How well do first-principles methods describe C6H4Br2 (P21/c)?

Volume. Calculations give 13.24 Å³/atom with r²SCAN+rVV10. In the lab it is 13.79 Å³/atom (150 K, diffraction).